Calculated properties

PBE run on B27-titanium monoboride, (100) plane strained biaxially by +3% finished: longest Ti–neighbour distance in the first coordination sphere = 2.649 Å, out-of-plane strain ε⊥ for the (100) orientation = -1.363 %
CHGNet 0.3.0 (machine-learned potential) run on Cu (Fd-3m) (remark: without LO-TO splitting) finished: maximum zone-center phonon frequency (no LO-TO splitting) = 393 1/cm
PBEsol run on rock-salt magnesium selenide finished: Poisson's ratio (Voigt–Reuss–Hill average) = 0.222, polycrystalline longitudinal sound velocity = 5.428 km s⁻¹, isotropic aggregate VS = 3.245 km s⁻¹, Debye temperature ΘD from the average sound velocity = 392.4 K
LDA run on TaTiCN (R3m) finished: enthalpy of formation = -1.34 eV atom⁻¹
PET-OMAD-S (machine-learned potential) run on NiAs-type titanium monosulfide, (0001) plane strained biaxially by +0.75% finished: lowest optical phonon frequency at Γ (imaginary shown as negative) = 236.0 1/cm
PBE run on Zr₃SiO₈ (R3̄m) finished: calculated Eg (direct) = 3.401 eV
MACE-MPA-0 (machine-learned potential) run on Na₆CO (P6̄m2) finished: lowest optical phonon frequency at Γ (imaginary shown as negative) = -91.80 1/cm
PBE run on 4H-silicon carbide, 15 GPa finished: cell volume per atom = 9.9 Å3/atom; vs experimental value: SiC (R3m) at ambient pressure: volume = 10.33 Å³/atom (diffraction)
HSE06@PBE run on Mg₆S₂Se₃Te (P3m1) finished: calculated Eg (direct) = 2.191 eV
PBE run on θ-Al2O3 (C2/m), +0.5% biaxial strain in the (001) plane finished: longest Al–neighbour distance in the first coordination sphere = 2.027 Å, out-of-plane strain ε⊥ for the (001) orientation = -0.238 %
LDA run on Cd₆S₃Se₂Te (P4/mmm), 4 GPa (remark: doubtful) finished: electronic density of states near the Fermi level (within about 0.4 eV) = 0.175 states/eV per atom
PBEsol run on gallium aluminum oxide Ga₃AlO₆ (Cm), +1.5% [100]/[010] shear strain finished: CBM effective mass = 0.26 m₀
PET-OMat-S (machine-learned potential) run on GeSiN2O (Cm), -1.5% biaxial strain in the (001) plane finished: cell volume per atom = 12.7 Å3/atom
optB88-vdW run on Ta-W-Ir compound TaWIr₂ (P4/mmm) finished: enthalpy of formation = -0.45 eV atom⁻¹
WC run on Au-Cu-Sn compound Au₂CuSn₃ (C2/m), (100) plane strained biaxially by -3.6% finished: calculated bandgap = 0.00 eV
PBE+D3(BJ) run on TiAsCl (P3m1) finished: hole eff. mass (directional harmonic avg.) = 1.619 m₀, G_Hill = 24.08 GPa, Hill Young's modulus EH = 58.86 GPa, elastic stiffness coefficient c11 = 105.0 GPa, elastic stiffness coefficient c12 = 24.36 GPa